Calculated properties

According to optB88-vdW, Zr4CoIr [I422] has a near-Fermi-level density of states (DOS, window half-width ≈ 0.4 eV) of 1.149 states/eV per atom.
According to optB88-vdW, Sc2Ru3Co [R-3m] has a near-Fermi-level density of states (DOS, window half-width ≈ 0.4 eV) of 1.091 states/eV per atom, a spin polarization near the Fermi level of -15.10 % and a highest spin moment of any atom of 0.632 μB.
According to PBEsol, Cu4Sn2BiSb [P-6m2] (periodic 1/1 multilayer) has a near-Fermi-level density of states (DOS, window half-width ≈ 0.4 eV) of 0.377 states/eV per atom.
According to WC, TiRhCu4 [F-43m] (remark: doubtful: the average over energy may be far from the value at the Fermi level itself, and can even change the other way) has a near-Fermi-level density of states (DOS, window half-width ≈ 0.4 eV) of 0.632 states/eV per atom.
According to WC, MoCoIr2 [P4/mmm] has a near-Fermi-level density of states (DOS, window half-width ≈ 0.4 eV) of 0.983 states/eV per atom.
At the PBEsol level, BaMg2CuIn [I4mm] shows a near-Fermi-level density of states (DOS, window half-width ≈ 0.4 eV) of 0.746 states/eV per atom.
At the HISS level, Cr2Co [Fd-3m] shows a near-Fermi-level density of states (DOS, window half-width ≈ 0.4 eV) of 0.434 states/eV per atom.
According to HSE12s, CaCoRuSiGe [P4mm] (periodic 1/1 multilayer) has a near-Fermi-level density of states (DOS, window half-width ≈ 0.4 eV) of 0.372 states/eV per atom.
At the r²SCAN+rVV10 level, TaSeS [Cm] shows a near-Fermi-level density of states (DOS, window half-width ≈ 0.4 eV) of 0.455 states/eV per atom.
According to BEEF-vdW, ZrTiSSe3 [Cm] has a near-Fermi-level density of states (DOS, window half-width ≈ 0.4 eV) of 0.230 states/eV per atom.
At the PBEsol level, NiAs-type titanium monoselenide shows a near-Fermi-level density of states (DOS, window half-width ≈ 0.4 eV) of 0.606 states/eV per atom.
In the lab, MnCoGe (Pnma) shows an ordered moment of 3.54 μB (for Mn, 1.2 K, neutron powder diffraction). According to r2SCAN, TiNiSi-type MnCoGe has a near-Fermi-level density of states (DOS, window half-width ≈ 0.4 eV) of 0.315 states/eV per atom, a spin polarization near the Fermi level of 13.67 % and a highest spin moment of any atom of 3.572 μB.